DFT results

V₂Pd in Fmmm by r²SCAN -> lattice constant a 3.281 Å, lattice constant b 4.125 Å, lattice constant c 12.22 Å, density 8.364 g/cm³, mean distance to the nearest neighbour 2.573 Å
Ti₃ZrO in Pm-3m by r²SCAN -> lattice constant a 4.244 Å, density 5.447 g/cm³, mean distance to the nearest neighbour 2.298 Å
Mg2Sc2Pt3 in R-3m by r²SCAN -> lattice constant a 4.578 Å, lattice constant c 21.45 Å, density 9.259 g/cm³, mean distance to the nearest neighbour 2.699 Å
V in Im-3m, +0.75% uniaxial strain along [111] by r²SCAN -> lattice constant a 2.984 Å, density 6.368 g/cm³, mean distance to the nearest neighbour 2.578 Å, shortest distance from V to its first shell of neighbours 2.578 Å, longest distance from V to its first shell of neighbours 2.603 Å, mean transverse strain -0.344 %; vs measured: unstrained V (bcc, Im-3m): a = 3.039 Å (298 K), density = 5.96 g/cm³ (293 K)
V₄Mo₃Ru₂ in P-3m1, 4 GPa by r²SCAN -> lattice constant a 4.269 Å, lattice constant c 7.895 Å, density 9.247 g/cm³, mean distance to the nearest neighbour 2.591 Å, shortest distance from Ru to its first shell of neighbours 2.567 Å, longest distance from Ru to its first shell of neighbours 3.031 Å
TiMo₃ in Fm-3m, +1% (111) biaxial strain by r²SCAN -> lattice constant a 6.314 Å, density 8.861 g/cm³, mean distance to the nearest neighbour 2.693 Å, shortest distance from Ti to its first shell of neighbours 2.695 Å, longest distance from Ti to its first shell of neighbours 2.747 Å, strain normal to the (111) plane -1.193 %
A-type yttria, -1.2% strain applied along the [1-100] axis by HSE -> lattice constant a 3.620 Å, lattice constant c 5.852 Å, density 5.589 g/cm³, mean distance to the nearest neighbour 2.251 Å, shortest distance from Y to its first shell of neighbours 2.187 Å, longest distance from Y to its first shell of neighbours 2.586 Å; vs measured: unstrained Y2O3 (Ia-3): density = 5.01 g/cm³ (theoretical density)
WAlO₄ in C2/m by r²SCAN -> lattice constant a 9.120 Å, lattice constant b 5.734 Å, lattice constant c 4.565 Å, density 7.654 g/cm³, mean distance to the nearest neighbour 1.897 Å; vs measured: a = 9.069, b = 5.705, c = 4.541 Å (X-ray diffraction, on the paper's own axes), density = 7.69 g/cm³ (single crystal)
Mo3RuIrPt in Amm2, +2.4% uniaxial strain along [001] by r²SCAN -> lattice constant a 8.910 Å, lattice constant b 2.733 Å, lattice constant c 14.80 Å, density 14.31 g/cm³, mean distance to the nearest neighbour 2.725 Å, shortest distance from Pt to its first shell of neighbours 2.733 Å
Zr₂Ti₃Ge₄ in P2₁/c, 2 GPa by r²SCAN -> lattice constant a 6.917 Å, lattice constant b 6.902 Å, lattice constant c 6.747 Å, density 6.757 g/cm³, mean distance to the nearest neighbour 2.588 Å, shortest distance from Ti to its first shell of neighbours 2.528 Å
C₂H₈ClN₅O in P-1, -1.5% strain applied along the [001] axis by r2SCAN+D3(BJ) -> lattice constant a 6.122 Å, lattice constant b 6.167 Å, lattice constant c 8.610 Å, density 1.609 g/cm³, mean distance to the nearest neighbour 1.139 Å, shortest distance from N to its first shell of neighbours 1.018 Å
C2H2N6O4 in P21/c by r2SCAN+D3(BJ) -> lattice constant a 8.921 Å, lattice constant b 7.703 Å, lattice constant c 9.952 Å, density 1.905 g/cm³, mean distance to the nearest neighbour 1.221 Å, β of the conventional cell 117.4 °; vs measured: a = 9.213, b = 7.761, c = 10.18 Å (single crystal, 293 K, single-crystal X-ray diffraction, on the paper's own axes)
La3GeS2 in C2/c by r²SCAN -> lattice constant a 7.380 Å, lattice constant b 12.78 Å, lattice constant c 7.404 Å, density 5.584 g/cm³, mean distance to the nearest neighbour 3.010 Å, β of the conventional cell 109.5 °
C8H4N2S2 in P21/c, at 6 GPa by r2SCAN+D3(BJ) -> lattice constant a 3.445 Å, lattice constant b 15.65 Å, lattice constant c 6.301 Å, density 2.139 g/cm³, mean distance to the nearest neighbour 1.259 Å, shortest distance from H to its first shell of neighbours 1.076 Å
Sc₄RhCo₂Zn in R-3m by r²SCAN (remark: doubtful: a missing or small moment may come from starting with too little spin, or none) -> lattice constant a 4.494 Å, lattice constant c 22.18 Å
Li₂NiBr₅ in Cm by GGA-PBEsol -> lattice constant a 9.992 Å, lattice constant b 8.751 Å, lattice constant c 5.257 Å, density 4.009 g/cm³, mean distance to the nearest neighbour 2.444 Å, β of the conventional cell 121.7 °